First-principles data

Experiment gives In2Si2O7 (C2/m) a volume of 11.89 Å³/atom (300 K, diffraction). Within optB88-vdW, thortveitite-type indium pyrosilicate is found to have a volume of 12.4 Å³ per atom.

SrIn2Ag (space group P4/mmm) was studied in MACE-MPA-0 (machine-learned potential), where its volume equals 26.6 Å³ per atom.

PbSiGe10 (space group P1) was studied in DFT-PBEsol, where its volume equals 21.1 Å³ per atom.

ZrSc2Ru3P3 (space group Amm2) was studied in DFT (LDA), where its volume equals 14.5 Å³ per atom.

Nb6AlSn (space group Pm-3) was studied in r2SCAN+rVV10, where its volume equals 18.2 Å³ per atom.

When SiC (F-43m) is measured, the volume is 10.35 Å³/atom (diffraction). Within DFT-PBEsol, 3C-carborundum is found to have a volume of 10.3 Å³ per atom.

Within DFT-PBEsol, Na2PdAuPb2 (space group F222) is found to have a volume of 22.8 Å³ per atom.

Measurements on Ti (Im-3m) find a volume of 17.68 Å³/atom (298 K, diffraction). titanium (Ti) (space group Im-3m) was studied in MACE-MPA-0 (machine-learned potential), where its volume equals 17.0 Å³ per atom.

Measurements on Sb2Te3 (R-3m) find a volume of 31.97 Å³/atom (302 K, diffraction). Within PBE+D3(BJ), antimony tritelluride (Sb2Te3) (space group R-3m) is found to have a volume of 31.5 Å³ per atom.

In experiments on CdSe (P63mc), the volume is 28.05 Å³/atom (diffraction). hexagonal cadmium(II) selenide was studied in DFT-PBEsol, where its volume equals 28.3 Å³ per atom.

Ag2As2S3Te2Se (space group Cm) was studied in DFT-PBE, where its volume equals 25.9 Å³ per atom.

Within DFT-PBEsol, ZrHf5N6 (space group C2/m) is found to have a volume of 11.5 Å³ per atom.

Al2PSb (space group R3m) was studied in PET-MAD-S 1.6 (machine-learned potential), where its volume equals 24.8 Å³ per atom.

Within DFT-r2SCAN, AuInSb (space group Amm2) is found to have a volume of 25.1 Å³ per atom.

TiRuO4 (space group Cmmm) was studied in DFT-PBEsol, where its volume equals 10.4 Å³ per atom.

Experimentally, ZrNiSn (F-43m) has a volume of 19.04 Å³/atom (diffraction). half-Heusler zirconium nickel stannide was studied in CHGNet 0.3.0 (machine-learned potential), where its volume equals 19.5 Å³ per atom.

Co3Fe2Ni (space group Pmm2) was studied in DFT-PBEsol, where its volume equals 10.7 Å³ per atom.

NaLiBa6N2 (space group P-6m2) was studied in DFT-PBEsol, where its volume equals 40.4 Å³ per atom.

Within PBE+D3(BJ), Ti2Br3Cl5 (space group P1) is found to have a volume of 26.6 Å³ per atom.

Within DFT-PBEsol, In2AlSb3 (space group I-4m2) is found to have a volume of 32.7 Å³ per atom.

Mg3ZnS4 (space group P4/mmm) was studied in DFT (LDA), where its volume equals 16.5 Å³ per atom.

Experiment gives CuAuZn2 (Fm-3m) a volume of 14.38 Å³/atom (diffraction). L21 CuAuZn2 was studied in PET-OMAD-S (machine-learned potential), where its volume equals 13.9 Å³ per atom.

Li3VS4 (space group P-43m) was studied in DFT-PBEsol, where its volume equals 26.0 Å³ per atom.

Al3InSb2As2 (space group Cmm2) was studied in DFT-r2SCAN, where its volume equals 27.4 Å³ per atom.